InAl₂N₃ (space group I4̄m2) was studied in HSE06+BSE, where its 589 nm refractive index with excitonic contributions included equals 2.478.

Within r²SCAN, Mg₂Cd₂HgTe₅ (space group Imm2) ((100) in-plane biaxial strain of -0.8%) is found to have a calculated bandgap energy of 1.45 eV.

Within LAK, Ti₂SiMoC₄ (space group P3m1) is found to have a density of states within about 0.2 eV of the Fermi energy of 0.263 states/eV per atom.

Within HSE06, K2VCl3F (space group Immm) (remark: not the ground state) is found to have a unit-cell parameter a of 4.159 Å, a unit-cell edge length b of 5.002 Å, a unit-cell parameter c of 16.10 Å, a crystallographic density D_x of 2.523 g/cm3 and a mean distance to the closest neighbouring atom of 2.570 Å.

Within revTPSS, Sr₃In₂O₅Se (space group P4/mmm) (remark: doubtful) is found to have a directionally averaged hole effective mass (harmonic mean) of 1.054 mₑ.

RuCoNiAl₃ (space group P4mm) ((110) in-plane biaxial strain of +2%) was studied in HSE06, where its atomic volume equals 12.4 Å^3/atom.

CaAuO₂ (space group C2/m) was studied in PET-OMAD-S (machine-learned potential), where its Hill shear modulus equals 36.14 GPa, its isotropic Young's modulus in the Voigt–Reuss–Hill (VRH) scheme equals 96.92 GPa, its ν_H equals 0.341, its polycrystalline longitudinal sound velocity equals 4.294 km s⁻¹, its polycrystalline shear wave velocity equals 2.110 km s⁻¹ and its θ_D from the mean sound velocity equals 294.4 K.

Within HSE06, PtPd₂Si₂ (space group P4/mbm) is found to have a density of states within about 0.2 eV of the Fermi energy of 0.124 states/eV per atom.

Within rMS-RPBEl, BaFeZnF₆ (space group P312) is found to have a magnetic moment per atom of 0.44 μB per atom.

Ag₂Zn₂In₂TeSe₅ (space group P1) was studied in PBEsol, where its Hill shear modulus equals 17.65 GPa, its isotropic Young's modulus in the Voigt–Reuss–Hill (VRH) scheme equals 47.79 GPa, its frequency of the highest optical mode at Γ in the computed cell equals 225.8 1/cm, its alloy formation enthalpy from the Cm parent compounds AgZnInTe₃ and AgZnInSe₃ equals 5.034 meV/atom, its ν_H equals 0.354 and its polycrystalline longitudinal sound velocity equals 3.686 km s⁻¹.

In2AlP2As (space group P-3m1) was studied in r²SCAN, where its c33 equals 133.2 GPa, its c44 equals 42.74 GPa, its ν_H equals 0.317, its polycrystalline longitudinal sound velocity equals 4.963 km s⁻¹, its polycrystalline shear wave velocity equals 2.571 km s⁻¹ and its θ_D from the mean sound velocity equals 316.4 K.

Within HISS, Mn2CoGe (space group F-43m) is found to have a calculated bandgap energy of 0.00 eV.

Experimentally, BaSiN2 (Cmce) has a volume of 15.09 Å³/atom (150 K, diffraction). Within MS-PBEl, BaSiN2 (space group Cmce) is found to have an atomic volume of 15.5 Å^3/atom.

HgHI (space group P1) was studied in PET-OMAD-S+D3(BJ) (machine-learned potential), where its lowest zone-centre optic mode frequency (negative when imaginary) equals 11.47 1/cm.

Within r²SCAN, LaNbO₄ (space group I4₁/amd) is found to have a lowest zone-centre optic mode frequency (negative when imaginary) of 79.20 1/cm.

Hf₃TiO₈ (space group C2/m) was studied in evGW@r2SCAN, where its calculated direct band gap equals 5.319 eV.

Within PBEsol, SrBi₂Al₂O₇ (space group R32) is found to have a calculated direct band gap of 3.333 eV.

Nb4Rh4Sn3Sb (space group P-43m) (+0.5% biaxial strain in the (111) plane) was studied in HSE06, where its calculated bandgap energy equals 0.00 eV.

MgCd₆Se₅Te₂ (space group R3m) was studied in r²SCAN, where its crystallographic density D_x equals 5.278 g/cm3, its mean distance to the closest neighbouring atom equals 2.671 Å, its unit-cell parameter a equals 4.412 Å, its unit-cell parameter c equals 75.51 Å and its mean bond length between the Cd site and its 4 nearest neighbours equals 2.702 Å.

MgRuGa (space group Pmmm) (+0.8% biaxial strain in the (100) plane) was studied in HSE06, where its density of states within about 0.2 eV of the Fermi energy equals 0.349 states/eV per atom, its mean magnitude of the group velocity on the Fermi surface equals 7.050 10⁵ m/s, its elastic strain energy equals 1.311 meV/atom and its average in-plane normal stress (+ tensile, − compressive) equals 1.368 GPa.

Cs₂Li₃I₅ (space group C2/m) (at 8 GPa) was studied in PBEsol, where its atomic volume equals 27.6 Å^3/atom.

In₃GaB₂As₆ (space group P3m1) was studied in r2SCAN+D3(BJ) (remark: doubtful: it includes the strain energy of another functional's geometry), where its enthalpy of formation equals 0.00 eV per atom.

Within LDA, CrNi₂ (space group Immm) (lattice parameters set to MoNi₂ values) is found to have a density of states within about 0.2 eV of the Fermi energy of 1.030 states/eV per atom and a mean magnitude of the group velocity on the Fermi surface of 2.587 10⁵ m/s.

AlSiCN (space group P3m1) ((0001) plane strained biaxially by +2.4%, remaining dimensions unchanged) was studied in LDA, where its lowest zone-centre optic mode frequency (negative when imaginary) equals 249.4 1/cm, its mean electronic dielectric constant ε_∞ equals 5.819, its polarization-averaged long-wavelength refractive index equals 2.412 and its n_e − n_o equals -0.016.

Zr₂W₂C₃ (space group R3̄m) was studied in r2SCAN+rVV10, where its enthalpy of formation equals -0.59 eV per atom.

MgZnZr₂Bi₂ (space group Imma) was studied in r²SCAN, where its enthalpy of formation equals -0.37 eV per atom.

Within BLYP, LaIr₂SiAs (space group I4mm) is found to have an enthalpy of formation of -0.76 eV per atom.

Within HSE06, GeSi₃ (space group P3m1) is found to have a calculated bandgap energy of 0.96 eV.

In experiments on CoC2N2S2 (C2/m), the ordered moment is 3.018 μB (for Co, 1.5 K, powder neutron diffraction). Within r2SCAN+rVV10, CoC2N2S2 (space group C2/m) is found to have a largest local magnetic moment (spin contribution) of 2.476 μB.

Within r²SCAN, GaAlBiSb (space group Cc) (under +1.5% shear between [001] and [010]) is found to have a mean distance to the closest neighbouring atom of 2.685 Å, a shortest bond length from Bi to its first coordination sphere of 2.732 Å and a d_max from Bi to its first coordination shell of 2.758 Å.

Within HSE06, Ge₅Si₂C (space group Cmm2) is found to have an atomic volume of 18.8 Å^3/atom.

Li₃PTe₄ (space group I4̄2m) was studied in HSE06, where its calculated bandgap energy equals 1.67 eV.